Calculated properties

## scheelite thorium germanate
HSE06 results
calculated smallest direct band-gap energy E$_g$,dir: 6.02 eV

## ZrSnSe$_3$ (P3m1)
HSE06 results
calculated smallest direct band-gap energy E$_g$,dir: 0.86 eV
calculated electronic band gap E$_g$ with SOC included: 0.10 eV
expt.: ZrSnSe3 (orthorhombic needle-like phase, Pnma): band gap 1.07 eV (powder, diffuse reflectance)

## Bi$_2$OCl$_2$F$_2$ (P$\bar{1}$)
r2SCAN+rVV10 results
calculated smallest direct band-gap energy E$_g$,dir: 4.02 eV

## Gd$_2$Zn$_2$O$_2$S$_3$ (I$\bar{4}$m2)
PBE results
calculated smallest direct band-gap energy E$_g$,dir: 2.16 eV

## NaSr$_3$TaO$_6$ (R$\bar{3}$c)
r2SCANh results
calculated smallest direct band-gap energy E$_g$,dir: 5.26 eV
calculated electronic band gap E$_g$ with SOC included: 5.25 eV
mass density: 5.86 g/cc
ΔE vs. competing phases: -43 meV/atom

## Li$_2$ZrTeO$_6$ (R3)
HSE06 results
calculated smallest direct band-gap energy E$_g$,dir: 5.21 eV

## lithium iron(III) oxide (Pna2$_1$)
PBE results
calculated smallest direct band-gap energy E$_g$,dir: 1.55 eV

## Ag$_2$HgSnSe$_4$ (I$\bar{4}$)
HSE06 results
calculated smallest direct band-gap energy E$_g$,dir: 0.53 eV

## Cs$_3$Mg$_2$F$_7$ (I4/mmm)
HSE06 results
calculated smallest direct band-gap energy E$_g$,dir: 8.72 eV

## Cs$_2$HgGeTe$_4$ (I$\bar{4}$2m)
HSEsol results
calculated smallest direct band-gap energy E$_g$,dir: 1.65 eV
mass density: 5.83 g/cc

## Rb$_2$SnSb$_2$ (Ibam)
HSE06 results
calculated smallest direct band-gap energy E$_g$,dir: 1.27 eV

## Rb$_3$Bi$_2$Br$_9$ (P1)
HSE06 results
calculated smallest direct band-gap energy E$_g$,dir: 4.13 eV
expt.: Rb3Bi2Br9 (orthorhombic, Pnma): band gap 2.62 eV

## TlCuS (P4/nmm)
HSE06 results
calculated smallest direct band-gap energy E$_g$,dir: 1.39 eV

## Ra$_2$BaWO$_6$ (R$\bar{3}$)
HSE06 results
calculated smallest direct band-gap energy E$_g$,dir: 4.32 eV
mass density: 8.28 g/cc

## Cs$_2$KCl$_3$ (Cmcm)
HSE06 results
calculated smallest direct band-gap energy E$_g$,dir: 6.08 eV

## NaCuBe$_2$As$_2$ (R$\bar{3}$m)
HSE06+D3 results
calculated smallest direct band-gap energy E$_g$,dir: 1.63 eV
mass density: 4.68 g/cc